First-principles data

At the r2SCAN+rVV10 level, LaBiO₂Te (space group #107) shows a magnetization M of 0.00 μB per atom.
According to r2SCAN+U, FeMoBr₆ (space group #162) has a magnetization M of 0.00 μB per atom.
According to DFT-r2SCAN, CaNp₂B₆ (space group #191) has a magnetization M of 0.79 μB per atom.
At the DFT-PBE level, Mn₂CoGa (space group #123) shows a magnetization M of 1.93 μB per atom. Measurements on Mn2CoGa (F-43m) find a saturation moment per atom of 0.5125 μB (polycrystal, 5 K, SQUID VSM magnetisation).
According to DFT-r2SCAN, Co₁₀Ge₃O₁₆ (space group #166) (remark: the magnetic order is undecided) has a magnetization M of 0.41 μB per atom.
According to r2SCANh, Cs₂ZnSiO₄ (space group #44) has a magnetization M of 0.00 μB per atom.
At the r2SCANh level, infinite-layer SrCuO₂ shows a magnetization M of 0.00 μB per atom.
According to DFT-PBE, TaMoN (space group #129) has a magnetization M of 0.00 μB per atom.
According to DFT-r2SCAN, LiPt₂ (space group #194) has a magnetization M of 0.08 μB per atom.
According to r2SCAN+rVV10, CoAsTe (space group #198) has a magnetization M of 0.00 μB per atom.
At the DFT-PBE level, PtGaSi (space group #216) shows a magnetization M of 0.00 μB per atom.
According to DFT-r2SCAN, Hf₄GeSb₇ (space group #6) has a magnetization M of 0.00 μB per atom.
At the DFT-r2SCAN level, Li₂BeSiO₄ (space group #121) shows a magnetization M of 0.00 μB per atom.
At the DFT-r2SCAN level, LaBiAl₂O₆ (space group #7) shows a magnetization M of 0.00 μB per atom.
According to r2SCAN+rVV10, CsCrSe₂ (space group #166) has a magnetization M of 0.00 μB per atom.
According to r2SCAN+rVV10, KOH·H2O (space group Cmc21) has a magnetization M of 0.00 μB per atom.
According to DFT-r2SCAN, OsZn (space group #166) has a magnetization M of 0.00 μB per atom.
According to DFT-r2SCAN, MgH2 (space group Fm-3m) has a magnetization M of 0.00 μB per atom.
According to DFT-PBE, Li8SnO6 (space group R-3) has a magnetization M of 0.00 μB per atom.
According to DFT-r2SCAN, ScFe₆Pt₆ (space group #12) has a magnetization M of 1.58 μB per atom.
At the DFT-r2SCAN level, AgIrO3 (space group Fd-3m) shows a magnetization M of 0.00 μB per atom.
At the r2SCAN+U level, Li₃Mn₂OsO₆ (space group #12) shows a magnetization M of 0.58 μB per atom.
According to DFT-r2SCAN, EuOs₂P₂ (space group #139) has a magnetization M of 1.37 μB per atom.
According to DFT-r2SCAN, BHS (space group P213) has a magnetization M of 0.00 μB per atom.
At the DFT-HSE06 level, CsCuZn2Se3 (space group P42/mmc) shows a magnetization M of 0.00 μB per atom.
At the DFT-HSE06 level, ordered Mg₀.₇₅Cd₀.₂₅S (space group #31) shows a magnetization M of 0.00 μB per atom.
According to DFT-PBE, AgCa₂Ta₃O₁₀ (space group #123) has a magnetization M of 0.00 μB per atom.
At the r2SCAN+D4 level, GeCl2F2 (space group P-43m) shows a magnetization M of 0.00 μB per atom.
According to DFT-PBE, NaEuGdF₆ (space group #143) has a magnetization M of 0.00 μB per atom.
At the DFT-r2SCAN level, RbNaPbF₆ (space group #149) shows a magnetization M of 0.00 μB per atom.
According to HSEsol, KAlS₂ (space group #36) has a magnetization M of 0.00 μB per atom.
According to r2SCAN+U, Ca₄UO₅ (space group #166) (remark: the magnetic order is undecided) has a magnetization M of 0.35 μB per atom.